Calculated properties

Q: What does r²SCAN+rVV10 give for Tm₂Zr₂O₅Te₂ [I4/mmm, no. 139]?
A: The B_0 is 54 GPa.

Q: What does r2SCAN give for the Y-Au compound YAu₈ [P3̄1m, no. 162]?
A: The B_0 is 131 GPa.

Task: estimate the r2SCAN result for LaBeB [P63/mmc].
Answer: B_0 82 GPa

Task: estimate the r2SCAN result for Zr3GeO8 [I-42m].
Answer: B_0 218 GPa

When NiCO3 (R-3c) is measured, the bulk modulus is 131 GPa.
Task: estimate the r²SCAN+U result for NiCO3 [R-3c].
Answer: B_0 145 GPa

Task: estimate the r2SCAN result for elpasolite Rb₂NaBiF₆.
Answer: B_0 39 GPa

Q: What does r2SCAN give for La3B2N4 [Immm]?
A: The B_0 is 144 GPa.

Q: What does r2SCAN give for the V-Ni compound VNi₂ [Fd3̄m, no. 227]?
A: The B_0 is 193 GPa.

In experiments on CaMn2Sb2 (P-3m1), the bulk modulus is 42 GPa (single crystal, single-crystal XRD in a diamond anvil cell below 5.4 GPa).
Task: estimate the r²SCAN+rVV10 result for CaMn₂Sb₂ (calcium manganese antimonide) [P3̄m1, no. 164].
Answer: B_0 48 GPa

Q: What does r2SCAN give for the Lu-Ir-In compound Lu₂IrIn₈ [P4/mmm, no. 123] (nonmagnetic calculation)?
A: The B_0 is 75 GPa.

Task: estimate the r2SCAN result for KAuS2 [C2/m].
Answer: B_0 30 GPa

Task: estimate the r2SCAN result for the Ni-Rh-Zn compound NiRhZn₂ [Fm3̄m, no. 225].
Answer: B_0 184 GPa

Q: What does r2SCAN give for TlSe-type TlInS2 [I4/mcm]?
A: The B_0 is 28 GPa.

Task: estimate the r2SCAN result for Na₂SnF₆ (sodium tin fluoride) [P4₂/mnm, no. 136].
Answer: B_0 41 GPa

Q: What does r2SCAN give for Gd2CuBi2 [P63mc]?
A: The B_0 is 64 GPa.

Q: What does r2SCAN give for the Eu-Au-Cd compound Eu₂Au₂Cd [Immm, no. 71]?
A: The B_0 is 56 GPa.

Task: estimate the r2SCAN result for the Co-Zn-Ga compound CoZn₂Ga₂ [Pn3̄m, no. 224].
Answer: B_0 102 GPa

Q: What does r²SCAN+rVV10 give for PbPdO₂ (lead palladium oxide) [Imma, no. 74]?
A: The B_0 is 101 GPa.

In the lab, LaH3 (Fm-3m) shows a bulk modulus of 90 GPa.
Task: estimate the r2SCAN result for LaH₃ (lanthanum hydride) [Fm3̄m, no. 225].
Answer: B_0 81 GPa

Q: What does r2SCAN give for full-Heusler Fe₂TiSi?
A: The B_0 is 251 GPa.

Task: estimate the r2SCAN result for PrB₂C₂ [P4/mbm, no. 127].
Answer: B_0 174 GPa

Q: What does r2SCAN give for HfReB₄ (hafnium rhenium boride) [Cmmm, no. 65]?
A: The B_0 is 284 GPa.

Task: estimate the r2SCAN result for WMoRe₂B₂ (tungsten molybdenum rhenium boride) [Fmm2, no. 42].
Answer: B_0 364 GPa

Q: What does r²SCAN+rVV10 give for LaTaO4 [Cmc21]?
A: The B_0 is 147 GPa.